compound; symmetry; method; result; experimental value
diyttrium carbide electride; -; HSEsol; "cell parameter a 3.582 angstrom; unit-cell parameter c 18.259 angstrom"; a = 3.617, c = 17.96 Å (anti-CdCl2 type)
sursassite (Mn2Al3Si3O14H3); -; RPBE; "cell parameter a 8.872 angstrom; b 5.870 angstrom; unit-cell parameter c 9.897 angstrom; interaxial angle β 109.72 °"; -
antifluorite Mg2Ge; Fm-3m; revPBE; cell parameter a 6.470 angstrom; a = 6.38 Å (antifluorite, 298 K)
W5Si3-type Cr5Si3; -; BLYP; "cell parameter a 9.175 angstrom; unit-cell parameter c 4.648 angstrom"; a = 9.188, c = 4.65 Å (T1 tetragonal)
orthorhombic PtPr; Pnma, #62; r2SCANh; "cell parameter a 7.393 angstrom; b 4.644 angstrom; unit-cell parameter c 5.731 angstrom"; -
cubic aluminium phosphide; -; r2SCAN; cell parameter a 5.479 angstrom; a = 5.46 Å (cubic)
trigonal cesium hexafluorohafnate; P-3m1, #164; BLYP; "cell parameter a 6.592 angstrom; unit-cell parameter c 5.277 angstrom"; a = 6.39, c = 5 Å (diffraction)
cubic thallium manganese chloride; -; revPBE; cell parameter a 5.132 angstrom; a = 5.004 Å (G0, cubic perovskite, 300 K)
perovskite sodium magnesium fluoride; Pnma, #62; PBEsol; "cell parameter a 5.506 angstrom; b 7.667 angstrom; unit-cell parameter c 5.355 angstrom"; a = 5.481, b = 7.634, c = 5.329 Å (25 K, diffraction, on the paper's own axes)
tetragonal lanthanum copper oxytelluride; P4/nmm, #129; MS2; "cell parameter a 4.146 angstrom; unit-cell parameter c 9.247 angstrom"; a = 4.181, c = 9.342 Å (Rietveld refinement of powder diffraction)
Heusler Mn2VGa; Fm-3m; revPBE+D3; cell parameter a 5.734 angstrom; a = 5.905 Å (L21, 298 K)
tetragonal thorium oxysulfide; P4/nmm, #129; vdW-DF2; "cell parameter a 4.066 angstrom; unit-cell parameter c 6.962 angstrom"; a = 3.958, c = 6.747 Å (100 K, diffraction)